DFT results

| Compound | Space group | System | Functional | Remark | Result | experiment |
|---|---|---|---|---|---|---|
| Hf2ZrTiO8 | R3m | - | PBEsol | - | directionally averaged hole effective mass (harmonic mean) 0.739 m_0 | - |
| ZnZrO3 | R3c | - | rigid-ion Morse (force field) | - | frequency of the lowest Γ-point optical mode (negative values denote imaginary frequencies) 120.5 cm^-1 | - |
| WMoS2Se2 | P3m1 | +1% uniaxial strain along [11-20] | PBE+D3(BJ) | doubtful: the gap is so narrow that the bands may be crossed or inverted | calculated energy band gap 0.10 eV | WMoS2Se2 (alloy, P63/mmc): optical gap 1.74 eV (nanostructure, UV-Vis absorbance) |
| ditantalum pentoxide | Pmm2 | (001) in-plane biaxial strain of +1.6% | LDA | - | conduction-band effective mass 0.54 m_0 | - |
| Cd2Hg2ZnTe5 | R3m | +0.75% biaxial strain in the (0001) plane | Stillinger-Weber (force field) | - | atomic volume 32.9 A^3/atom | - |
| TiTa2Al9 | Fmmm | (001) in-plane biaxial strain of +1.5% | EAM (force field) | - | atomic volume 17.6 A^3/atom | - |
| alpha-NaOH | Cmcm | +4.5% biaxial strain in the (001) plane | HSE06@PBE | - | calculated energy band gap 4.48 eV | - |
| body-centered cubic elemental ruthenium | - | - | EAM (force field) | - | atomic volume 13.4 A^3/atom | Ru (P63/mmc): volume 13.55 Å³/atom (diffraction) |
| AlBN2 | P3m1 | (0001) in-plane biaxial strain of -2.4% | LAK | - | atomic volume 8.0 A^3/atom | - |
| Sc2LuAlO6 | P-6m2 | at 6 gigapascals | r²SCAN0 | - | calculated energy band gap 6.41 eV | - |
| CaCdSi2O6 | C2/c | on the lattice of CaZnSi2O6 | r²SCAN | - | frequency of the lowest Γ-point optical mode (negative values denote imaginary frequencies) 56.40 cm^-1; ⟨ε∞⟩ 3.089; long-wavelength index of refraction (isotropic average) 1.758 | - |
| ordered Sn0.25Si0.75O2 | C2/m | - | PBE | - | density ρ 5.050 g/cc; mean nearest-neighbor separation 1.818 angstrom; lattice parameter a 8.666 angstrom; b 5.712 angstrom; c-axis length 4.399 angstrom; lattice angle β of the conventional cell 91.74 deg | - |
| Mg2Zn2S3Se | P3m1 | - | PBEsol | - | atomic volume 21.7 A^3/atom | - |
| 1T-titanium(IV) telluride | P-3m1 | (0001) in-plane biaxial strain of -0.8% | rev-vdW-DF2 | without LO-TO splitting | highest-frequency Γ mode without LO–TO splitting 271 cm^-1 | - |
| B2 nickel monoaluminide | Pm-3m | +3.6% strain along the [001] axis, no transverse cell relaxation | PBE | - | frequency of the lowest Γ-point optical mode (negative values denote imaginary frequencies) 276.8 cm^-1 | - |
| BST 50/50 | P4mm | (001) in-plane biaxial strain of -1.5% | AM05 | - | directionally averaged hole effective mass (harmonic mean) 1.281 m_0 | - |
| Sc2In2AlN5 | R3m | uniaxial [0001] strain of -2.25% | PBEsol | - | conduction-band effective mass 0.42 m_0 | - |
| Zn3SiO5 | P4/nmm | - | PBEsol+D3(BJ) | doubtful | directionally averaged hole effective mass (harmonic mean) 1.438 m_0 | - |
| cubic SrZrO3 | Pm-3m | at 7.5 GPa | PW91 | doubtful | directionally averaged hole effective mass (harmonic mean) 1.256 m_0 | - |
| PbSn4S5 | I4/mmm | uniaxial [001] strain of +1% | PBEsol | - | lattice parameter a 4.078 angstrom; c-axis length 29.16 angstrom; density ρ 5.770 g/cc; mean nearest-neighbor separation 2.855 angstrom; minimum first-shell distance around S 2.840 angstrom; distance from S to its farthest first-shell neighbor 2.992 angstrom | unstrained PbSn4S5 (montesite): density 5.66 g/cm³ (natural, massive; species status uncertain) |
| TaCo2Al | P4/mmm | ferromagnetic order | r²SCAN | - | density of states within about 0.4 eV of the Fermi energy 0.350 states/eV per atom; spin polarization near EF 87.59 %; maximum spin magnetic moment on a single atom 1.180 μ_B | TaCo2Al (Fm-3m): ordered moment 0.75 μB (for Co) |
| W3MoSe4Te4 | Cm | - | optB88-vdW | doubtful: it includes the strain energy of another functional's geometry | ΔEf -0.25 eV atom⁻¹ | - |
| Hg2Zn2TeSe3 | Fmm2 | - | PET-OMat-S (machine-learned potential) | - | atomic volume 28.5 A^3/atom | - |
| cubic perovskite BaMoO3 | Pm-3m | - | r²SCAN | without LO-TO splitting | highest-frequency Γ mode without LO–TO splitting 536 cm^-1 | - |